Simulation summary

InAl2N3 [I-4m2, No. 119] (+0.5% biaxial strain in the (001) plane) was studied in r2SCAN+rVV10, where its theoretical E_g (direct) equals 2.183 eV.
NiMn [Pmmn, No. 59] was studied in AM05, where its average DOS within approximately ±0.4 eV of the Fermi level equals 1.458 states/eV per atom.
Within r²SCAN, AgAlTe2 (silver aluminum telluride) [P-4m2, No. 115] (on the lattice of AgGaTe2) is found to have a theoretical VBM–CBM gap of 1.04 eV. As measured, unstrained AgAlTe2 (chalcopyrite, I-42d) has a band gap of 2.27 eV (direct).
ScZr4Cd [Cmmm, No. 65] was studied in GGA-PBEsol (remark: doubtful: the average over energy may be far from the value at the Fermi level itself, and can even change the other way), where its average DOS within approximately ±0.2 eV of the Fermi level equals 1.243 states/eV per atom.
KVTe3 [C2221] was studied in TM (remark: doubtful: the cell isn't fully relaxed), where its E_form equals -0.56 eV per atom.
Within MACE-MPA-0 (machine-learned potential), Pd2InGa [P4/mmm, No. 123] (remark: without LO-TO splitting) is found to have a maximum zone-center phonon frequency (no LO-TO splitting) of 158 cm^-1.
Within HSE, Mo2Cr3Fe [R-3m, No. 166] (+1.5% uniaxial strain along [11-20]) is found to have an average DOS within approximately ±0.2 eV of the Fermi level of 0.700 states/eV per atom, a strain energy of 1.750 meV per atom and a longitudinal stress in uniaxial tension (+) or compression (−) of 3.111 GPa.
Within HISS, WRuNi2 [P4/mmm, No. 123] is found to have an average DOS within approximately ±0.2 eV of the Fermi level of 0.521 states/eV per atom, a G_Hill of 141.7 GPa, a modulus of elasticity (Hill average) of 369.2 GPa, an energy relative to the I-4m2 phase of 26.71 meV per atom, a VRH Poisson's ratio of 0.302 and an aggregate compressional wave velocity V_P of 6.044 km/s.
Within MACE-MPA-0 (machine-learned potential), eta-AuSn4 [Ccce, No. 68] (+0.8% biaxial strain in the (001) plane) is found to have a minimum optical phonon frequency ω_min at the Γ point (imaginary modes negative) of 17.21 cm^-1.
Ba3Zn3SbAs2H3 [R3, No. 146] was studied in PBEsol+D3(BJ), where its theoretical E_g (direct) equals 1.209 eV.
K3GeSe3 [C2/m, No. 12] (-3.6% biaxial strain in the (010) plane, other dimensions held) was studied in r²SCAN, where its minimum optical phonon frequency ω_min at the Γ point (imaginary modes negative) equals 55.19 cm^-1, its average high-frequency dielectric constant equals 4.193 and its static refractive index n(0) averaged over directions equals 2.048.
Within GGA-PBEsol, AlSb (aluminum antimonide) (+0.75% biaxial strain in the (110) plane) is found to have an average volume per atom of 29.6 Å³/atom. Experiment gives unstrained AlSb (F-43m) a volume of 28.86 Å³/atom (diffraction).